DFT results

1. YSbO4 (C2/c): G0W0 with the Bethe-Salpeter equation (from r²SCAN) energy of the lowest direct exciton by G0W0 and the Bethe-Salpeter equation 4.43 eV, calculated binding energy of the exciton that the optical gap counts 0.37 eV
2. ordered Sc₀.₂₅Ga₀.₇₅N (Cm, #8): TASK calculated band gap 3.25 eV
3. W4Al3B4 (P42/nmc): r²SCAN+rVV10 shear modulus 161 GPa, Young's modulus 401 GPa
4. Al2BiSb (I-42d), (110) surface: r²SCAN+rVV10 surface energy 0.67 J/m2
5. InGa12AlN14 (R3): derived from HSE06 and from r²SCAN's bands fitted to HSE06's (with spin-orbit coupling) calculated band gap with spin-orbit coupling 2.88 eV
6. Na₂CoF₄ (Pbam, #55): r2SCAN calculated band gap 1.83 eV
7. PbBi₃ (R3̄m, #166): r²SCAN+rVV10 energy of formation 0.04 eV/atom
8. HoCo₃B₂ (P6/mmm, #191): r2SCAN (remark: 4f moments left out) net moment 0.00 μB/atom; vs experimental value: saturation moment per atom = 1.627 μB (magnetization at 4.2 K up to 7 T)
9. PtZnP₆ (Pn3̄, #201): HSE06 energy of formation -0.28 eV/atom
10. BiCoTe (P2₁3, #198), (210) face, spin polarisation off: r²SCAN+rVV10 ionization energy 4.66 eV
11. NaAlO₂ (sodium aluminum dioxide) (P6₃/mmc, #194): r2SCAN volume 9.4 Å³/atom
12. Co₄Ni₃Pt (P4/mmm, #123): r2SCAN volume 11.4 Å³/atom
13. Zn₆Ge₅SiAs₁₂ (I4̄, #82), wavelength: 630, thickness: 500, diameter: 5, bias: 0, gap: HSE06, bands: semilocal, hole mobility: 600: AMSET (on r²SCAN's bands) (remark: with an input set by hand) mobility of electrons in the photodiode 10494.1 cm²/(V s)
14. BaMgSnWO₆ (R3m, #160): r2SCAN volume 13.3 Å³/atom
15. Ag₂MgSnTe₄ (I4̄, #82), temperature: 300: derived from AMSET without the carriers' screening of phonons (r²SCAN's bands fitted to HSE06's, with spin-orbit coupling), and from the phonons' Boltzmann equation (r²SCAN+rVV10) peak figure of merit with electrons at 900 K for the lattice scaled from 300 K 1.86
16. Sr8As5Br (I-4), (100) surface: r²SCAN+rVV10 (remark: perhaps lowered by a distortion) surface energy 0.90 J/m2
17. ordered BeTe₀.₂₅Se₀.₇₅ (P4̄3m, #215): r2SCAN density 4.49 g/cm³, energy above competing phases 34 meV/atom, cohesive energy 3.92 eV/atom
18. PdF2-type nickelous fluoride, temperature: 300: Boltzmann equation in r²SCAN (remark: without scattering by spins) mean lattice thermal conductivity in r2SCAN at 300 K 12.81 W/(m K), lattice thermal conductivity in its worst direction at 300 K by the Boltzmann equation in r2SCAN 12.81 W/(m K), ratio of the best direction's lattice thermal conductivity to the worst's at 300 K by the Boltzmann equation in r2SCAN 1.00
19. GeAs₂ (germanium diarsenide) (Pmc2₁, #26): r2SCAN bulk modulus 20 GPa
20. orthorhombic iron tetraboride, gap: HSE06, wavelength: 450, period: 100, width: 30, height: 150: Meep, on r²SCAN wire-grid extinction ratio at 450 nm 25.3 dB, wire-grid transmittance at 450 nm 75 %
21. BiInO₃ (bismuth indate) (Pnma, #62): r²SCANh static permittivity 48.5; vs experimental value: BiInO3 (Pnma): static permittivity = 45 (film, impedance analyser)
22. LaYGa₂O₆ (Pmc2₁, #26): HSE06 calculated band gap 5.43 eV
23. Ir₂Si₃Te₃ (R3̄, #148): HSE06 calculated least direct gap 1.75 eV, calculated band gap with spin-orbit coupling 1.48 eV
24. HgAl₂SiAs₄ (Pmn2₁, #31), (110) face: r2SCAN surface energy 0.55 J/m2
25. Ba8Bi3C6H6Te3I4F15 (P3): rev-vdW-DF2 energy of formation -2.16 eV/atom
26. HgAs₄ (P2₁2₁2₁, #19), temperature: 300: derived from AMSET without the carriers' screening of phonons (r²SCAN's bands fitted to HSE06's, with spin-orbit coupling), and from the phonons' Boltzmann equation (r²SCAN) peak figure of merit with electrons at 600 K for the lattice scaled from 300 K 1.53
27. Ag₂CdSiTe₄ (I4̄, #82), (101) face: r2SCAN surface energy 0.26 J/m2
28. Mg4Te3Br2 (I-4m2): Meep, on r²SCAN+rVV10 with the gap of HSE06 wire-grid extinction ratio at 193 nm 26.1 dB, wire-grid transmittance at 193 nm 28 %
29. SrV4O9 (P4/n), temperature: 300, mass of: Sr, mass: 24.3: Boltzmann equation in r²SCAN+U, with Sr's mass set to 24.3 (remark: without scattering by spins) lattice thermal conductivity along b at 300 K by the Boltzmann equation in r2SCAN+U, with one element's mass changed 10.81 W/(m K), lattice thermal conductivity along c at 300 K by the Boltzmann equation in r2SCAN+U, with one element's mass changed 3.96 W/(m K)
30. ordered Hf₀.₅Ti₀.₅N (I4₁/amd, #141), spin-orbit: if heavy: Eliashberg theory (on r²SCAN's linear response, with PBEsol's spin-orbit correction) coherence length without defects in r2SCAN, with any correction for spin-orbit coupling 32 nm, spread of the superconducting gap over the Fermi surface in r2SCAN, with any correction for spin-orbit coupling 37 %, product of λ and the phonons' mean square energy in r2SCAN, with any correction for spin-orbit coupling 1082 meV²
31. Cs₂GeCl₃F (Pnma, #62), (010) face: r2SCAN ionization energy 4.74 eV
32. Na₂Mg₂Al(PO₄)₃ (C2, #5), (310) face: r2SCAN surface energy 0.73 J/m2